Simulation summary

Formula & Space group & System & Theory & Remark & Result & measured \\
\hline
Cd2Li4SiGeO8 & #6 & - & HSE06@PBE & - & calculated band gap 4.31 eV & - \\
SnSi2CGe2 & #156 & - & DFT-LDA & without LO-TO splitting & highest zone-center phonon frequency 741 cm⁻¹ & - \\
SnHfS4 & #164 & substitutional Zr on the Hf site, 1 in 4 & r2SCAN+D3(BJ) & - & lattice constant a 3.647 Å; lattice constant c 11.78 Å; mean distance from the doped site to its 6 nearest neighbours 2.562 Å; change in volume per atom 0.238 % & - \\
TiZrHf5N7 & #160 & - & DFT-LDA & - & density of states within about 0.4 eV of the Fermi level 0.323 states/eV per atom & - \\
NiTeSe(11-20) slab & #156 & 5.6 Å film & DFT-LDA & - & density of states within about 0.2 eV of the Fermi level 0.750 states/eV per atom & - \\
ω-zirconium & #191 & neutral lattice vacancy (14-fold site), 36-atom cell, from the pure elements & GGA-PBE & - & formation energy 3.06 eV & - \\
In3P2As & Imm2 & (010) surface, 6.4 Å film & GGA-PBE & - & surface energy 0.62 J/m² & - \\
EuCa(11-20) slab & #187 & 9.7 Å film & GGA-PBE & doubtful & density of states within about 0.2 eV of the Fermi level 1.514 states/eV per atom; spin polarisation near the Fermi level 38.97 % & - \\
L10 FeNi & P4/mmm & - & GGA-PBE & - & density of states within about 0.2 eV of the Fermi level 0.629 states/eV per atom; mean Fermi velocity 4.612 10⁵ m/s; spin polarisation near the Fermi level -44.20 %; largest spin moment on one atom 2.664 μB & FeNi (alloy, Fm-3m): ordered moment 2.6 μB (for Fe, neutron diffuse scattering) \\
CoPt & - & (110) film, about 11 Å thick & GGA-PBEsol & - & calculated band gap 0.00 eV & - \\
ZnMgH4Se2O10 & #2 & - & GGA-PBE & - & density 3.362 g/cm³; mean distance to the nearest neighbour 1.490 Å; lattice constant a 5.397 Å; lattice constant b 5.452 Å; lattice constant c 7.762 Å; mean distance from Mg to its 6 nearest neighbours 2.115 Å & - \\
Au2Cs2I5Br & #42 & - & GGA-PBEsol & doubtful & volume 38.3 Å³ per atom & - \\
Co6Ru & #12 & - & DFT-LDA & - & density of states within about 0.4 eV of the Fermi level 1.650 states/eV per atom; spin polarisation near the Fermi level -10.95 %; largest spin moment on one atom 1.318 μB & - \\
Sn3ZnO4 & #107 & ultrathin sheet, 2 layers & PBE+D3(BJ)+U & - & mean electron effective mass 0.82 electron masses & - \\
zincblende gallium(III) phosphide & #216 & substitutional Si on the Ga site, 1 in 16 & GGA-PBE & - & lattice constant a 5.496 Å; mean distance from the doped site to its 4 nearest neighbours 2.300 Å; change in volume per atom -0.413 % & - \\
HfSSe & - & ultrathin sheet & HSE06 hybrid DFT & - & electron affinity 4.91 eV & - \\
TaNbN2 & Pmm2 & (010) surface, 4.4 Å film & r2SCAN meta-GGA & - & mean distance to the nearest neighbour 2.110 Å; distance between the film's outermost nuclei 2.806 Å; shortest distance between two atoms 2.055 Å & - \\
HgZnCdMgTe4 & #39 & - & PET-MAD-S 1.6 (machine-learned potential) & - & volume 33.1 Å³ per atom & - \\
ReW2 & #69 & - & revPBE & - & density of states at the Fermi level 0.739 states/eV per atom; mean Fermi velocity 7.074 10⁵ m/s & - \\
InAlSc6Y2N10 & #1 & - & vdW-DF-C09 & - & hole mass (harmonic mean over directions) 0.504 m_e & - \\
NiGdSi(100) slab & #129 & 4.0 Å film & PET-OMat-S (machine-learned potential) & - & surface energy 1.16 J/m² & - \\
Cd3ZnO4 & #215 & - & GGA-PBE & - & volume 15.6 Å³ per atom & - \\
LiCuS & P42/mmc & - & r2SCAN meta-GGA & - & lowest optical phonon at the zone centre (negative if imaginary) 48.79 cm⁻¹ & - \\
InGd3N & #221 & - & PW91 & - & largest spin moment on one atom 7.274 μB & - \\